## tetragonal LiKH2S2 (P-4m2), pressure: 12 GPa
DFT-PBEsol results
remark: without LO-TO splitting
highest optical phonon frequency at Γ: 2393 1/cm

## CdV2O6 (C2/m)
SevenNet-0 (machine-learned potential) results
cell volume per atom: 14.7 Å³/atom
observed: volume 12.01 Å³/atom (diffraction)

## cubic Co3Mn5 (Im-3m)
MACE-MPA-0 (machine-learned potential) results
cell volume per atom: 11.8 Å³/atom

## tetragonal RuHfSr2O6 (I4/m)
MACE-MPA-0 (machine-learned potential) results
remark: without LO-TO splitting
highest optical phonon frequency at Γ: 730 1/cm

## rhombohedral Sn2KRbO3 (R-3m), -1% equibiaxial strain in (0001)
HSE06@PBE results
calculated Eg^dir: 1.575 eV

## monoclinic BiSbTe3 (P21/m), -1% equibiaxial strain in (001)
MACE-MPA-0+D3(BJ) (machine-learned potential) results
energy difference ΔE with respect to the unstrained lattice: 1.112 meV/atom
direction-averaged in-plane stress σip (positive for tension): -0.551 GPa

## NiAs-type manganese selenide
SevenNet-l3i5 (machine-learned potential) results
cell volume per atom: 19.2 Å³/atom
observed: MnSe (P63mc): volume 24.70 Å³/atom (diffraction)

## orthorhombic MnMo2Sc2Ge3 (Ibam)
DFT-PBE results
a: 10.01 angstrom
cell parameter along the b axis: 10.22 angstrom
unit-cell edge length c: 5.070 angstrom

## monoclinic W3MoS2Se6 (Pm)
PBE+D3(BJ) results
E_form: -0.69 eV/atom

## wurtzite indium arsenide
DFT-r2SCAN results
cell volume per atom: 28.5 Å³/atom
observed: InAs (F-43m): volume 27.79 Å³/atom (diffraction)

## ScLiF4 (R-3m)
DFT-PBE results
cell volume per atom: 11.5 Å³/atom

## B2PN, sheet, -3% biaxial strain in its plane
DFT-PBEsol results
E_vac − E_CBM: 3.08 eV

## rock-salt TaC (Fm-3m), at 7.5 GPa
PET-OMAD-S (machine-learned potential) results
cell volume per atom: 10.7 Å³/atom
observed: TaC (Fm-3m) at ambient pressure: volume 11.04 Å³/atom (diffraction)

## hexagonal Al5W (P6322)
PET-MAD-S 1.6 (machine-learned potential) results
cell volume per atom: 15.1 Å³/atom

## monoclinic Zn2Cd3S3Se2 (Cm), uniaxial strain ε = +1.5% along [001]
DFT-r2SCAN results
a: 13.44 angstrom
cell parameter along the b axis: 4.055 angstrom
unit-cell edge length c: 10.21 angstrom
ρ: 4.936 g/cc
average nearest-neighbor distance: 2.452 angstrom
d_min(Se–first shell): 2.466 angstrom

## tetragonal SnGeC14 (P-4m2), -1% equibiaxial strain in (001)
RPBE+D3 results
calculated band gap: 1.57 eV

## tetragonal CoFeLi2P2 (P-4m2)
DFT-PBE results
ρ: 4.022 g/cc
average nearest-neighbor distance: 2.340 angstrom
a: 3.670 angstrom
unit-cell edge length c: 5.842 angstrom
avg. NN distance at the Fe site (4 neighbors): 2.212 angstrom

## hexagonal AlHf (P-6m2), uniaxial strain ∥ [1-100]: +2%, transverse dimensions constant
DFT-PBE results
N(E) within ~0.2 eV of EF: 1.120 states/eV per atom
average Fermi velocity: 3.716 10⁵ m/s
energy difference ΔE with respect to the unstrained lattice: 2.933 meV/atom
uniaxial tensile stress (negative in compression): 2.558 GPa

## rhombohedral SnSiGe2 (R3m), ε_biax = +1% in the (10-10) plane, all other strains zero
DFT-PBEsol results
N(E) within ~0.2 eV of EF: 0.063 states/eV per atom
energy difference ΔE with respect to the unstrained lattice: 2.143 meV/atom
direction-averaged in-plane stress σip (positive for tension): 1.465 GPa

## trigonal Zn4Se3Te (P3m1)
DFT-PBE results
directional harmonic mean hole mass ⟨1/mh*⟩⁻¹: 0.264 m0

## hexagonal Pd4GeSi (P-6), -0.5% equibiaxial strain in (0001)
DFT-PBEsol results
cell volume per atom: 14.3 Å³/atom

## luzonite Ga3AlAs4
DFT (LDA) results
cell volume per atom: 22.2 Å³/atom

## 3C-silicon carbide (F-43m), ε_biax = +2.25% in the (110) plane, all other strains zero
DFT-PBE results
energy difference ΔE with respect to the unstrained lattice: 17.56 meV/atom
direction-averaged in-plane stress σip (positive for tension): 11.59 GPa

## cubic BAs (F-43m), +2.25% shear strain between [001] and [110]
DFT-PBEsol results
static dielectric constant: 10.0

## orthorhombic TaY3O7 (Cmme)
SevenNet-0 (machine-learned potential) results
cell volume per atom: 13.2 Å³/atom
observed: TaY3O7 (C2221): volume 13.17 Å³/atom (diffraction)

## SnSi2 (P3m1), on the lattice of GeSi2
BLYP results
N(E) within ~0.4 eV of EF: 0.157 states/eV per atom

## alpha-titanium (P63/mmc)
DFT-PBEsol results
cell volume per atom: 16.7 Å³/atom
observed: volume 17.64 Å³/atom (diffraction)

## cubic In4SbAs3 (P-43m)
GFN1-xTB (tight binding) results
cell volume per atom: 29.7 Å³/atom

## monoclinic Ta2LuLaS8 (Cm)
DFT-PBE results
E_form: -1.27 eV/atom

## Al2TeSe, sheet, on the lattice of Ga2TeSe
DFT-PBEsol results
remark: doubtful
ionisation energy: 5.46 eV

## orthorhombic CsHClF (Ima2)
HSE06@PBE results
calculated band gap: 6.64 eV

## orthorhombic BST50 (BaSrTi2O6) (Imm2), -0.75% equibiaxial strain in (001)
MACE-MPA-0 (machine-learned potential) results
cell volume per atom: 12.8 Å³/atom